Simulation summary

SevenNet-0 (machine-learned potential) gives tetragonal niobium phosphide (NbP) (I4<sub>1</sub>md, no. 109) (biaxial ε<sub>∥</sub> = -3%, (110) plane) an energy relative to the unstrained structure of 29.76 meV per atom and a half-trace of the in-plane stress tensor (compression negative) of -10.40 GPa.
HSEsol gives monoclinic manganese dibromide (MnBr<sub>2</sub>) (C2/m, no. 12) (with the lattice vectors of MnCl<sub>2</sub>) a highest spin moment of any atom of 4.503 Bohr magnetons. Measurements on unstrained MnBr2 (trigonal, P-3m1) find an ordered moment of 5 μB (for Mn, 1.35 K).
GGA-PBEsol predicts that trigonal ordered Cd<sub>0.5</sub>Zn<sub>0.5</sub>S (P3m1, no. 156) has a single-crystal elastic constant C13 of 46.75 GPa, a single-crystal elastic constant C33 of 127.1 GPa, a single-crystal elastic constant C44 of 19.83 GPa, a Poisson's ratio ν<sub>H</sub> in the Hill approximation of 0.345, a polycrystalline longitudinal sound velocity of 4.631 km/s and a S-wave velocity of the polycrystalline material of 2.250 km/s.
PBE+D3(BJ) predicts that 3R-gallium(II) selenide has a hole conductivity effective mass (directional harmonic mean) of 0.205 mₑ. In the lab, GaSe (phase not stated) shows a hole mass of 0.5 m_e (density-of-states, approximate value, p-type, Hall constant).
r²SCAN gives orthorhombic SrPbTiSnO<sub>6</sub> (Pmmm, no. 47) a hole conductivity effective mass (directional harmonic mean) of 0.605 mₑ.
GGA-PBE gives hexagonal tantalum diselenide (TaSe<sub>2</sub>) (P6<sub>3</sub>/mmc, no. 194) an electronic DOS in a window of about ±0.2 eV centered on the Fermi energy of 0.813 states/eV per atom.
GGA-PBE gives orthorhombic TiTaAl<sub>2</sub> (Pmmm, no. 47) (at a pressure of 6 GPa) an electronic DOS in a window of about ±0.2 eV centered on the Fermi energy of 0.629 states/eV per atom and an average electron speed at the Fermi level of 4.214 10⁵ m/s.
PBE+U gives trirutile cobalt tantalate a highest spin moment of any atom of 2.730 Bohr magnetons.
r²SCAN predicts that orthorhombic CoWP (Pnma, no. 62) ([010], [001] shear strain component = +2.4%) has an electronic DOS in a window of about ±0.4 eV centered on the Fermi energy of 0.556 states/eV per atom, an energy relative to the unstrained structure of 2.702 meV per atom and a τ<sub>shear</sub> of 2.990 GPa.
r²SCAN predicts that RuCo3NiSi10 (Cm) (at 12 GPa) has a calculated electronic band gap of 0.00 eV.
GGA-PBEsol predicts that α-tungstic oxide (P4/nmm, no. 129) (+0.75% strain applied along the [001] axis) has a calculated electronic band gap of 0.53 eV. When unstrained WO3 (P21/c) is measured, the band gap is 2.7 eV.
MACE-MPA-0+D3(BJ) (machine-learned potential) gives tetragonal ordered Mg<sub>0.5</sub>Zn<sub>0.5</sub>SnO<sub>2</sub> (P4/nmm, no. 129) (at a pressure of 1 GPa) an average volume per atom of 14.4 A^3/atom.
SevenNet-0 (machine-learned potential) gives trigonal Zr<sub>3</sub>CN<sub>2</sub> (P-3m1, no. 164) a lowest Γ-point phonon frequency excluding acoustic modes (imaginary reported as negative) of 111.4 cm-1.
GGA-PBEsol predicts that orthorhombic lithium indium sulfide (LiInS<sub>2</sub>) (Pmmm, no. 47) (remark: without LO-TO splitting) has an ω<sub>max</sub>(Γ) of 324 cm-1. In experiments on LiInS2 (Pna21), the highest zone-centre phonon is 400.4 cm⁻¹ (single crystal, polarized infrared reflectivity fit).
LDA predicts that cubic SrRuO3 (Pm-3m) has a net magnetic moment μ of 0.19 Bohr magnetons per atom. When SrRuO3 (Pnma) is measured, the saturation moment per atom is 0.32 μB.
GGA-PBEsol predicts that orthorhombic lead zirconium oxide (PbZrO<sub>3</sub>) (Amm2, no. 38) (remark: without LO-TO splitting) has an ω<sub>max</sub>(Γ) of 557 cm-1.